Calculated properties

[hybrid DFT (HSE06)] Cs20 Cu8 Mo1 Na2 Nb8 Te40 Ti1 (C2, monoclinic): calculated band gap = 1.2 eV
[HSE06+D3] Al2 As2 Ga1 Rb1 Te2 (I-4m2, tetragonal): calculated band gap = 1.8 eV
[HSEsol] Cd8 Mg7 Sn1 Te32 Zn16 (P-42m, tetragonal): calculated band gap = 1.1 eV
[r2SCAN+rVV10] C4 Re1 Th3 (Pmmm, orthorhombic): calculated band gap = 0.0 eV
[hybrid DFT (HSE06)] Ag3 H2 I3 Si1 (P21/m, monoclinic): calculated band gap = 2.1 eV
[hybrid DFT (HSE06)] Hg1 Mo7 N28 Si14 (P-6, hexagonal): calculated band gap = 2.3 eV
[hybrid DFT (HSE06)] chalcopyrite CuBSe2 (I-42d): calculated band gap = 2.4 eV
[G0W0 with spin-orbit coupling] Al2 Cd2 Te5 (C2, monoclinic): calculated band gap = 2.4 eV
[hybrid DFT (HSE06)] Hg1 O7 Zn6 (P63, hexagonal): calculated band gap = 1.7 eV
[GW (G₀W₀@r2SCAN)] As2 Be1 Si3 (Cmc21, orthorhombic), start: r²SCAN: calculated band gap = 1.6 eV
[hybrid DFT (HSE06)] In1 N1 (R3m, rhombohedral): calculated band gap = 0.6 eV [experiment: In1 N1 (phase not stated): band gap 0.7 eV (298 K, low doping, approximate)]
[DFT (r2SCAN)] Co5 Mn4 Sb4 (I4/m, tetragonal): calculated band gap = 0.0 eV
[hybrid DFT (HSE06)] Cm3TaO7 (C2221, orthorhombic): calculated band gap = 4.4 eV
[hybrid DFT (HSE06)] Be3 Ge1 N10 Si4 Zn2 (Pmc21, orthorhombic): calculated band gap = 4.9 eV
[hybrid DFT (HSE06)] TeO2 (Pbcn): calculated band gap = 3.7 eV [experiment: TeO2 (α, P41212): optical gap 3.75 eV]
[hybrid DFT (HSE06)] K1 O3 V1 (Pbcn, orthorhombic): calculated band gap = 4.8 eV [experiment: K1 O3 V1 (Pbcm): band gap 3.1 eV (powder, 295 K, diffuse reflectance)]
[hybrid DFT (HSE06)] SrGa2Te4 (P4/nbm): calculated band gap = 0.9 eV [experiment: SrGa2Te4 (I4/mcm): band gap 0.93 eV (powder, 295 K, diffuse reflectance)]
[HSEsol] Ge1 Mg1 O6 Y2 (P21/c, monoclinic): calculated band gap = 7.0 eV
[r2SCANh] Ce1 O48 Po1 Sr23 Te7 (P-1, triclinic): calculated band gap = 1.7 eV
[hybrid DFT (HSE06)] verneite (Na2Ca3Al2F14): calculated band gap = 9.6 eV
[DD-RSH-CAM with spin-orbit coupling] alpha-Ga2O3 (R-3c): calculated band gap = 5.9 eV [experiment: band gap 5.1 eV (α, corundum)]
[DFT (r2SCAN)] CaZr20Nb6N27 (C2/m): calculated band gap = 0.0 eV
[hybrid DFT (HSE06)] Os1 Te2 (Pnnm, orthorhombic): calculated band gap = 1.1 eV
[hybrid DFT (HSE06)] Bi1 O8 V2 Y1 (I-4m2, tetragonal): calculated band gap = 4.0 eV [experiment: Bi0.5Y0.5VO4 (alloy, I41/amd): band gap 2.7 eV (diffuse reflectance onset)]
[hybrid DFT (HSE06)] B2 Ba2 Ca1 N4 (C2/m, monoclinic): calculated band gap = 3.3 eV
[hybrid DFT (HSE06)] Mg20 O40 Pd1 Zr9 (C2/m, monoclinic): calculated band gap = 3.6 eV
[r2SCANh] O9 V5 (P-1, triclinic): calculated band gap = 1.2 eV [experiment: band gap 0.2 eV]
[GW (G₀W₀@HSE06)] Al4 C4 Zr1 (P-3m1, trigonal), start: HSE06: calculated band gap = 0.7 eV
[hybrid DFT (HSE06)] Li2Mg2O3 (R-3m): calculated band gap = 6.7 eV
[hybrid DFT (HSE06)] Mn15 S16 Sr1 (R-3m, rhombohedral): calculated band gap = 2.8 eV
[DFT-PBEsol] H2 Mg2 O12 Rh1 Sb3 (P-1, triclinic): calculated band gap = 0.5 eV
[DFT (r2SCAN)] zinc-blende MgS: calculated band gap = 4.1 eV